First-principles data

PET-OMAD-S (machine-learned potential) run on Na₂O [#224] finished: lowest optical phonon at the zone centre (negative if imaginary) = 13.73 cm⁻¹
r2SCAN run on PbCu₂GeS₄ [#82], -1.2% biaxial strain in the (001) plane finished: lowest optical phonon at the zone centre (negative if imaginary) = 37.68 cm⁻¹
Buckingham (force field) run on rutile TiO2 [P42/mnm], -0.5% biaxial strain in the (001) plane finished: lowest optical phonon at the zone centre (negative if imaginary) = 135.7 cm⁻¹
MACE-MPA-0 (machine-learned potential) run on Hf2Ta3V2C7 [R3m] finished: lowest optical phonon at the zone centre (negative if imaginary) = 67.30 cm⁻¹
SevenNet-0 (machine-learned potential) run on Al₂CuNi [#123], on the lattice of RuCuAl2 finished: lowest optical phonon at the zone centre (negative if imaginary) = -30.05 cm⁻¹
LDA run on delafossite AlCuO₂ [#166] finished: lowest optical phonon at the zone centre (negative if imaginary) = 155.8 cm⁻¹, mean electronic relative permittivity = 5.599, long-wavelength refractive index (mean over directions) = 2.366, birefringence (extraordinary less ordinary index) = -0.355 [observed: electronic permittivity = 3.6 (single crystal, along c, refractive index from interference fringes)]
rVV10 run on MoSTe [R3m], +2% uniaxial strain along [1-100] finished: lowest optical phonon at the zone centre (negative if imaginary) = 151.7 cm⁻¹
GFN1-xTB (tight binding) run on SiGe [P3m1], +1.5% uniaxial strain along [0001] finished: lowest optical phonon at the zone centre (negative if imaginary) = 38.86 cm⁻¹
PET-MAD-S 1.6+D3(BJ) (machine-learned potential) run on ZrSnCa₂O₆ [#225], at 5 GPa finished: lowest optical phonon at the zone centre (negative if imaginary) = -252.6 cm⁻¹
r2SCAN run on Y₂PF₃ [#65], at 2 GPa (remark: doubtful: two programs disagree under PBEsol) finished: lowest optical phonon at the zone centre (negative if imaginary) = -57.58 cm⁻¹
PBEsol run on ordered Zr₀.₅Hf₀.₅O₂ [#88] finished: lowest optical phonon at the zone centre (negative if imaginary) = 85.74 cm⁻¹, mean electronic relative permittivity = 5.365, long-wavelength refractive index (mean over directions) = 2.316, birefringence (extraordinary less ordinary index) = -0.116
PBE+rVV10L run on ZrSe₂ [#164] finished: lowest optical phonon at the zone centre (negative if imaginary) = 95.30 cm⁻¹
vdW-DF-cx run on wurtzite MgSe finished: lowest optical phonon at the zone centre (negative if imaginary) = 52.97 cm⁻¹
PBE run on B1 HfN, +0.75% biaxial strain in the (001) plane finished: lowest optical phonon at the zone centre (negative if imaginary) = 457.7 cm⁻¹
PET-OMAD-S+D3(BJ) (machine-learned potential) run on BiSb₃Se₆ [#160] finished: lowest optical phonon at the zone centre (negative if imaginary) = 27.69 cm⁻¹
PBEsol run on 2H-InAs, -3% biaxial strain in the (0001) plane, other dimensions held finished: lowest optical phonon at the zone centre (negative if imaginary) = 34.49 cm⁻¹
MACE-MPA-0 (machine-learned potential) run on La2NiAlO6 [P4/mmm] finished: lowest optical phonon at the zone centre (negative if imaginary) = 68.23 cm⁻¹
PBE run on K2ClBr [R-3m], +3% uniaxial strain along [11-20], other dimensions held finished: lowest optical phonon at the zone centre (negative if imaginary) = 73.16 cm⁻¹
PET-OMat-S (machine-learned potential) run on Rh₂LiAs [#225], at 12 GPa finished: lowest optical phonon at the zone centre (negative if imaginary) = 200.9 cm⁻¹
SevenNet-l3i5 (machine-learned potential) run on GeSi₅C₅Sn [#156] finished: lowest optical phonon at the zone centre (negative if imaginary) = 66.92 cm⁻¹
PBE+D3(BJ) run on Ga2TeSe [R3m], at 2 GPa finished: lowest optical phonon at the zone centre (negative if imaginary) = 51.16 cm⁻¹
PBEsol run on Pb2TiSiO6 [Fm-3m] finished: lowest optical phonon at the zone centre (negative if imaginary) = 83.95 cm⁻¹, mean electronic relative permittivity = 7.371, long-wavelength refractive index (mean over directions) = 2.715, birefringence (extraordinary less ordinary index) = 0.000
GFN1-xTB (tight binding) run on ordered Sn₀.₂₅Si₀.₇₅ [#115], +2% biaxial strain in the (110) plane, other dimensions held finished: lowest optical phonon at the zone centre (negative if imaginary) = 86.14 cm⁻¹
MACE-MPA-0 (machine-learned potential) run on In2Te3, sheet finished: lowest optical phonon at the zone centre (negative if imaginary) = -48.70 cm⁻¹
PET-OMat-S+D3(BJ) (machine-learned potential) run on ordered Sn₀.₅Ge₀.₅S₀.₅Se₁.₅ [#156] finished: lowest optical phonon at the zone centre (negative if imaginary) = 27.10 cm⁻¹
PET-MAD-S 1.6 (machine-learned potential) run on ordered Si₀.₅Sn₀.₅ [#51] finished: lowest optical phonon at the zone centre (negative if imaginary) = 78.84 cm⁻¹
r2SCAN run on WSnO₅ [#107] finished: lowest optical phonon at the zone centre (negative if imaginary) = -165.6 cm⁻¹
r2SCAN run on TiMoN2 [P-6m2] finished: lowest optical phonon at the zone centre (negative if imaginary) = 107.8 cm⁻¹
r2SCAN run on L10 CuNi finished: lowest optical phonon at the zone centre (negative if imaginary) = 198.1 cm⁻¹
MACE-MPA-0 (machine-learned potential) run on TaSbBr, sheet, on the lattice of TaAsBr finished: lowest optical phonon at the zone centre (negative if imaginary) = 74.68 cm⁻¹
PET-OMat-S (machine-learned potential) run on Sc₄YN₅ [#12] finished: lowest optical phonon at the zone centre (negative if imaginary) = 174.9 cm⁻¹
PBE+D3 run on ordered Mg₀.₅Zn₀.₅O [#65], -0.8% biaxial strain in the (001) plane finished: lowest optical phonon at the zone centre (negative if imaginary) = 71.58 cm⁻¹